## reaction [TaO(OH)3(H2O)2] + C2H4O3 ⇌ [Ta(C2H2O3)(OH)3(H2O)] + 2 H2O in aqueous solution, ligand, in any protonation state: glycolate
DLPNO-CCSD(T)/CBS//B3LYP-D4 plus ωB97M-V/SMD solvation with no outer waters results
remark: not checked against measurements, and ωB97M-V/SMD's mean absolute error on binding constants is 8.1 log units
logarithmic equilibrium constant log K at 25 °C: 7.1

## an extra Zn atom in amorphous TaC, relaxed from the largest voids, mean over sites
PBEsol on r2SCAN geometries results
remark: not checked against measurements; a learned potential made the glass; the glass settled further at some sites
insertion energy relative to bulk Zn: -0.06 eV

## Ga4La3Cl in I4/mcm, #140
DFT-r2SCAN results
length of lattice vector a: 8.202 Å
lattice parameter c: 11.410 Å
measured: a = 8.195, c = 11.363 Å (293 K, diffraction)

## the gas-phase dissociative ionization e⁻ + IrCp(NMe3) → Ir(NMe3)⁺ (rearranged) + Cp + 2 e⁻
ωB97M-V//ωB97X-D3(BJ) results
remark: not checked against measurements
thermochemical reaction threshold ΔE(0 K): 9.41 eV

## gas-phase dissociative ionization e⁻ + Si(OMe)2(OtBu) → Si(OMe)(OtBu) + OCH3⁺ (rearranged) + 2 e⁻
B2GP-PLYP-D3(BJ)//ωB97X-D3(BJ) results
remark: not checked against measurements
thermochemical reaction threshold ΔE(0 K): 10.05 eV

## low quartz (silicon dioxide), silicon-site boron complexed with silicon-site phosphorus, charge +1, spin 1/2, about C1 symmetry, nucleus: O with 2 Si at 1.59 to 1.62 Å, 2.64 Å from the atom with the most spin
DFT-HSE06 results
p contribution to the site's PAW-sphere spin magnetisation: 0.027 electrons

## polar orthorhombic Hf0.5Zr0.5O2 (space group 29) with cation-site Fe at 18.8% and compensating O vacancies on 4.69% of the O sublattice, zero stress, one Hf13Zr13Fe6O61 SQS supercell, coherent switching path through the t-phase
r2SCAN+rVV10 results
remark: not checked against measurements; an electronic state is unsure; the tetragonal structure is no minimum here, so the path may pass by others
ferroelectric switching barrier: 39.2 meV per formula unit
energy of the switched state relative to the initial state, with the dopant sites unchanged: 15.6 meV per formula unit
c-axis spontaneous polarization, half the polarization change on switching: 43.5 μC cm⁻²

## otherwise H-terminated Si(001)-(2×1), reaction AsH2* + H* → AsH* + H2(g) (elimination from an adsorbed fragment; the group's H leaves with the other site's H) at the two atoms of one dimer (Ge-AsH2 and Ge-H), 2.36 nm² surface cell
r2SCAN+rVV10 results
TS distance between the two H atoms that become bonded: 0.78 Å
TS bond length of the As–H bond that is cleaved: 2.41 Å
TS bond length of the Ge–H bond that is cleaved: 2.42 Å
lower bound on the TS imaginary frequency: 256 cm^-1

## freestanding HfO2 membrane with (110) faces and 6 cation layers, derived from the tetragonal P42/nmc polymorph, indexed with a = 3.6 Å, b = 3.6 Å, c = 5.2 Å, coverage of 2 HCl per 26 Å² on each surface
PBEsol on r2SCAN+rVV10 geometries results
remark: not checked against measurements
parent bulk phase energy with the monoclinic (P21/c) bulk set to zero: 134.8 meV per cation

## amorphous oxide with a metal composition of In:Ga:Zn = 3:1:1, O atom (bonded to 3 In; 3.77 Å from the defect) at interstitial H (charge +1; as a hydroxyl; nearest metals In at 2.5 Å, In at 2.8 Å, In at 2.9 Å, In at 3.1 Å and In at 3.1 Å)
DFT-r2SCAN results
remark: such values missed their lab check; a learned potential made the glass
C_Q(¹⁷O): 3.02 MHz
electric field gradient asymmetry parameter: 0.85

## antipolar o-Hf0.5Zr0.5O2 (Pbca) with 3.12% Ca cation substitution compensated by 1.56% vacancies on the O sublattice, epitaxially strained to the (111) plane of the polar phase at +2% biaxial strain, in its own lowest-energy orientation, single Zr16Hf15CaO63 SQS
DFT (LDA) results
remark: not checked against measurements
pseudocubic short-axis length: 5.029 Å
intermediate pseudocubic lattice parameter: 5.071 Å
length of the longest pseudocubic cell edge: 5.245 Å

## bare Ru(0001), reaction RuCpEt(CO)2 → Ru(C5H5)Et(CO)* + CO* (RuCpEt(CO)2 = dicarbonyl(cyclopentadienyl)(ethyl)ruthenium) at a full inhibitor layer of bis(dimethylamino)dimethylsilane (bound by SiMe2(NMe2)2 → SiC6H17N2* + ½ H2; 1.9 per nm²), less one molecule per cell,, 1.57 nm² cell, gas at 10 Pa
transition-state theory on r2SCAN+rVV10 results
remark: not checked against measurements; an unconfirmed saddle; with estimated vibrations
common logarithm of the net per-site reaction rate in s⁻¹ at 150 °C, competition from other reactions ignored: 4.2
common logarithm of the net per-site reaction rate in s⁻¹ at 250 °C, competition from other reactions ignored: 4.2
common logarithm of the net per-site reaction rate in s⁻¹ at 350 °C, competition from other reactions ignored: 4.1

## interstitial carbon at the coincidence interface joining the (110) face of tetragonal MoSi2 to the nitrogen-terminated (0001) face of TaN in the WC structure, one impurity atom per 0.71 nm², near-coincidence match of 4:9 surface cells, in-plane rotation 0.1°, misfit accommodated by straining TaN 2.8% and 2.5%
DFT-r2SCAN results
remark: not checked against measurements; an idealized interface, with no sites tried inside the TaN; the fracture surfaces are metastable; the host has moments that may be an artifact
interstitial-solute segregation energy to the MoSi2 fracture surface from bulk MoSi2 (negative for favorable segregation): -4.21 eV

## amorphous oxide with a metal composition of In:Ga:Zn = 3:1:2, O atom (bonded to 3 In and 1 Zn; 2.47 Å from the defect) at interstitial H (charge -1; as a hydroxyl; nearest metals Zn at 2.2 Å, In at 2.5 Å, In at 2.7 Å, Ga at 3.3 Å and Ga at 3.3 Å)
LAK on r2SCAN geometries results
remark: such values missed their lab check; a learned potential made the glass; the structure isn't a minimum in HSE06; it may ionize in a larger cell; metals trap two of the electrons, and in HSE06 such forms are almost never as stable as charge +1; includes a lasting rearrangement of the glass
C_Q(¹⁷O): 1.82 MHz

## Sn6NiLu2 in Cmmm, #65, r2SCAN-relaxed structure, a < c < b
LAK results
G/A (ballistic) across (001): 0.438 ×10¹⁵ S/m²
G/A (ballistic) across (100): 0.494 ×10¹⁵ S/m²
G/A (ballistic) across (010): 0.223 ×10¹⁵ S/m²
G/A (ballistic) across (110): 0.488 ×10¹⁵ S/m²
G/A (ballistic) across (101): 0.449 ×10¹⁵ S/m²
G/A (ballistic) across (011): 0.433 ×10¹⁵ S/m²

## the gas-phase dissociation RuCl2(CO)⁺ → RuCl2⁺ + CO
ωB97M-V//ωB97X-D3(BJ) results
remark: not checked against measurements; a ground state's spin is unsure
0 K dissociation energy: 1.63 eV

## the reaction SiCl3N(C(CH3)(NCH(CH3)2))(CH(CH3)2)* → iPr-amd* + SiCl3* on Si-terminated NiSi2(111), iPr-amd: N,N'-diisopropylacetamidinate
r2SCAN+rVV10//rev-vdW-DF2 results
remark: the same calculation in rev-vdW-DF2 missed its lab check; the saddle is mainly another motion than the bond's breaking
transition-state level on the energy profile, with the gas-phase reactant as zero: 0.36 eV

## AlN(0001) with its top Al layer fully capped by NH2 and NH3 in a 3:1 ratio, C atom (bonded to 3 H and C; one of 2 alike) of intact adsorbed AlMe2(OiPr), coverage = 1.00/nm2
r2SCAN on r2SCAN+rVV10 geometries results
remark: the slab has an unscreened polarization field
Bader atomic charge q(C) in the electronic ground state: 0.01 e
Q_Bader of C (final state, incl. core-hole charge): -1.09 e
core-hole-induced increase in the adsorbate's Bader electron count (overestimates CT): 0.08

## conversion of adsorbed CH2CH and adsorbed oxygen into adsorbed CH2C and adsorbed OH on Pt(111)
optB88-vdW//rev-vdW-DF2 results
remark: not checked against measurements
reaction energy E_rxn, non-interacting separate adsorbates: -0.16 eV

## underdense amorphous InGaZnO4 of density 5.24 g/cm³, O atom (bonded to 1 In, 1 Ga and 1 Zn at 1.81 to 2.08 Å), melt-quench model no. 4, without defects
r2SCAN with semicore states results
remark: such values missed their lab check; a learned potential made the glass
C_Q(¹⁷O): 6.23 MHz

## gas-phase dissociative ionization e⁻ + RuMeCl2 → RuMeCl + Cl⁺ + 2 e⁻
B2GP-PLYP-D3(BJ)//ωB97X-D3(BJ) results
remark: not checked against measurements; a ground state's spin is unsure
thermochemical reaction threshold ΔE(0 K): 16.53 eV

## gas-phase reaction InMe2(OiPr) → InMe2(OH) + propene
PBE0-D3(BJ) results
remark: not checked against measurements
one-step enthalpy of the transition state relative to the reactants at 298 K: 242.9 kJ/mol
entropy change from reactants to transition state at 298 K and 1 bar, one step: 7 J/(mol K)

## CdMe2 adsorbed on hydroxylated α-Al2O3(0001), with 15.3 bridging OH per nm², coverage 0.73 per nm², intact
rev-vdW-DF2//r2SCAN+rVV10 results
remark: not checked against measurements
binding energy to the surface (negative if bound): -0.56 eV

## amorphous oxide with a metal composition of In:Ga:Zn = 1:1:2, Zn atom (bonded to 5 O at 2.03 to 2.09 Å), melt-quench model no. 2, without defects
HSE06 on r2SCAN geometries results
remark: such values missed their lab check; a learned potential made the glass
C_Q(⁶⁷Zn): 18.1 MHz

## the 180° domain wall on (21-30) in wurtzite Al0.870Sc0.130N, an IDB* with a kink every 2½ cells, whose step moves those kinks, one random arrangement of 216 sites
r2SCAN+rVV10 results
remark: not checked against measurements
domain wall formation energy (DWE): 251 mJ/m²

## clean Mo(110) surface, Mo(CO)6 adsorbed on a full inhibitor layer of ethanethiol (bound by EtSH → C2H5S* + ½ H2; 5.9 per nm²), less one molecule per cell,, supercell area 1.54 nm², p_gas = 10 Pa
transition-state theory on rev-vdW-DF2//r2SCAN+rVV10 results
remark: not checked against measurements; with estimated vibrations
log10(equilibrium coverage) of the molecularly adsorbed species at 250 °C, as a fraction of sites and with reactions neglected: -12.6

## clean Cu(111) surface, C atom (in C5H5Ru; bonded to H, 2 C and Ru; one of 5 alike) of the adsorbed product of the step RuCp2 → Ru(C5H5)* + C5H5*, coverage = 1.14/nm2
PBEsol ΔSCF on r2SCAN+rVV10 geometries results
remark: its lab check passed, but had no case like this; the product may have lower forms
EB(C 1s) (EF = 0, calibrated to one experimental line): 284.60 eV

## Ga2O3 in the amorphous phase, O atom (bonded to 3 Ga; 3.96 Å from the defect) at interstitial H (charge +1; as a hydroxyl; nearest metals Ga at 2.4 Å, Ga at 2.5 Å, Ga at 2.6 Å, Ga at 2.6 Å and Ga at 2.7 Å)
HSE06 on r2SCAN geometries results
remark: such values missed their lab check; a learned potential made the glass
C_Q(¹⁷O): 5.33 MHz

## the reactant complex of the gas-phase oxidative addition Rh(acac) + SiH2Cl2 → RhH(SiHCl2)(acac), triplet; acac: acetylacetonate
ωB97X-D3(BJ) results
r(Rh-Cl) for the shorter additional inter-reactant bond: 2.43 Å
MBO(Rh–Cl) for the shorter additional inter-reactant bond: 0.52
length of the longer additional bond between the reactants (Rh-Cl): 2.57 Å
bond order (Mayer) of the longer extra rhodium–chlorine bond joining the two reactants: 0.37
net Hirshfeld charge on the first reactant moiety: 0.06 e
net spin population (α − β) on the first reactant moiety: 1.88

## hafnium mononitride in Fm-3m, #225, Cl randomly substituted for N, 12% of N sites, equivalent to 5.8 per 100 total lattice sites, no thermal vibrations, isotropic average
LDA + Kubo-Greenwood on PBEsol geometries results
remark: not checked against measurements
residual electrical resistivity: 32.9 micro-ohm cm
specific residual resistivity of the defects ρ0/c: 5.7 μΩ cm per % of sites

## reaction [Ti(OH)4(H2O)2] + C5H9NO4 ⇌ [Ti(C5H7NO4)(OH)2(H2O)] + 3 H2O in aqueous solution, ligand, in any protonation state: L-glutamate
PBE0-D3(BJ)/SMD//B3LYP-D4 with 12 explicit outer waters results
remark: not checked against measurements, and ωB97M-V/SMD's mean absolute error on binding constants is 1.8 log units
logarithmic equilibrium constant log K at 25 °C: 5.7

## Y-doped wurtzite AlN with Y on 8.33% of cation sites, (0001) thin film under 0% biaxial strain, one quasirandom Al44Y4N48 supercell
DFT (LDA) results
remark: not checked against measurements
open-circuit longitudinal sound velocity along the c axis: 9.91 km/s